crystal, space group, case, method, remark, result, experiment
B3N2P, Imm2, -, revPBE, doubtful: it includes the strain energy of another functional's geometry, formation enthalpy -0.41 eV atom⁻¹, -
In4As3Sb, Cm, -, r²SCAN+rVV10, -, calculated electronic band gap 0.00 eV, -
SbTe2, P-3m1, on the lattice of NiTe2, DFT-PBE, -, calculated electronic band gap 0.00 eV, -
CoTi2, Fm-3m, -, DFT-PBEsol, -, volume per atom 15.5 Å^3/atom, CoTi2 (Fd-3m): volume 12.70 Å³/atom (diffraction)
NaMgHCl2, P2/m, -, DFT-PBEsol, -, lowest q = 0 optical phonon frequency ν_opt (minus sign if imaginary) 49.87 cm⁻¹, -
demicheleite-(Br) (bismuth sulfide bromide), Pnma, -3% biaxial strain in the (100) plane, PBE+D3(BJ), -, total (electronic + ionic) dielectric constant 29.3, -
diamond-structure metallic lead, Fd-3m, -, LAK, -, electronic density of states near the Fermi level (within about 0.2 eV) 0.309 states/eV per atom; average Fermi velocity 7.538 10⁵ m/s, -
LaSO, Cmce, -0.75% uniaxial strain along [100], DFT-PBE, doubtful, hole effective mass m_h* harmonically averaged over directions 0.935 mₑ, -
NbCu, R-3m, -, PET-OMat-S (machine-learned potential), -, formation enthalpy 0.26 eV atom⁻¹, -
ScTaBO, P-6m2, -, MACE-MPA-0 (machine-learned potential), -, Hill shear modulus 117.4 GPa; Hill-averaged Young's modulus 303.1 GPa; elastic constant C11 399.4 GPa; elastic constant C12 157.9 GPa; elastic constant C13 174.8 GPa; elastic constant C33 359.6 GPa, -
elemental silver (Ag), Im-3m, -, DFT (r2SCAN), -, volume per atom 17.4 Å^3/atom, Ag (Fm-3m): volume 16.87 Å³/atom (diffraction)
GeBiSbSe4, R3m, -, rVV10, -, calculated electronic band gap 0.38 eV, -
cubic PbTiO3, Pm-3m, -, DFT-PBE, -, Hill shear modulus 90.84 GPa; Hill-averaged Young's modulus 232.0 GPa; elastic constant C11 284.4 GPa; elastic constant C12 118.0 GPa; elastic constant C44 96.30 GPa, "C11 234 GPa (cubic paraelectric, 783 K), C44 62 GPa (cubic paraelectric, 783 K); PbTiO3 (P4mm): Young's modulus 81 GPa (298 K)"
In4Al2P5Sb, Cm, -, revTPSS, doubtful: it includes the strain energy of another functional's geometry, formation enthalpy -0.19 eV atom⁻¹, -
lead metaantimonate (PbSb2O6), R3, -, DFT-PBEsol, -, elastic constant C13 21.18 GPa; elastic constant C33 151.4 GPa; elastic constant C44 31.55 GPa; Poisson's ratio (Hill) 0.294; longitudinal sound velocity v_l (polycrystalline) 3.653 km s⁻¹; shear sound speed (polycrystalline) 1.974 km s⁻¹, -
InGaPAs, R3m, -, PBE0, -, calculated electronic band gap 1.31 eV, -
GeSiO4, Cmmm, +1.2% uniaxial strain along [100], DFT (r2SCAN), -, volume per atom 8.6 Å^3/atom, -
B1 carborundum, -, -, GFN1-xTB (tight binding), -, "calculated direct gap E_g,dir 6.025 eV", "SiC (3C, F-43m): smallest direct gap 6.0 eV (298 K)"
Al3P2As, Imm2, "+2% uniaxial strain along [001], other dimensions held", HSE06@PBE, -, calculated electronic band gap 2.12 eV, -
Ga3Te2S, P-3m1, P-3m1 order with 33% unlike pairs, DFT-PBEsol, -, electronic density of states near the Fermi level (within about 0.4 eV) 0.395 states/eV per atom, -
TaWSe4, P-3m1, -, r²SCAN+D3(BJ), -, volume per atom 21.4 Å^3/atom, -
Mo2S3Se, P-3m1, -, HSE06@PBE, -, "calculated direct gap E_g,dir 1.389 eV", -
Sr2ZrSnO6, P4/mmm, -, AM05, -, calculated electronic band gap 2.63 eV, -
BaCu3Mn4O12, Im-3, -, PBE+U, -, cell length a 7.515 Å, -
MgZnO2, R-3m, "+2.4% uniaxial strain along [0001], other dimensions held", DFT-PBE, -, "calculated direct gap E_g,dir 2.496 eV", "MgZnO2 (alloy, P63mc): band gap 4.5 eV (film)"
GeSi5, I-4m2, -1.5% biaxial strain in the (001) plane, Tersoff (force field), -, lowest q = 0 optical phonon frequency ν_opt (minus sign if imaginary) 168.0 cm⁻¹, -
Sn3Ge3Si2, P3m1, -, SevenNet-0 (machine-learned potential), without LO-TO splitting, highest Γ-point phonon frequency 387 cm⁻¹, -
cubic lanthanum aluminum oxide, -, -, hybrid DFT (HSE06), -, calculated electronic band gap 4.84 eV, "LaAlO3 (R-3c): band gap 5.6 eV (single crystal, optical measurement)"
scandium orthoniobate (ScNbO4), P-4m2, -, HSEsol, -, calculated electronic band gap 3.27 eV, "ScNbO4 (monoclinic wolframite-type, P2/c): band gap 4.8 eV (powder, UV-vis diffuse reflectance)"
Cd5Se4Te, I-4m2, on the lattice of Hg5Se4Te, hybrid DFT (HSE06), -, "calculated direct gap E_g,dir 1.255 eV", "CdSe0.8Te0.2 (alloy, P63mc): band gap 1.56 eV (film, optical absorption)"
Ba2SnZrO6, P4/mmm, -, DFT-PBEsol, doubtful, hole effective mass m_h* harmonically averaged over directions 1.320 mₑ, -
AgMgAuSn, F-43m, at 3 GPa, rev-vdW-DF2, -, electronic density of states near the Fermi level (within about 0.2 eV) 0.309 states/eV per atom; average Fermi velocity 8.926 10⁵ m/s, -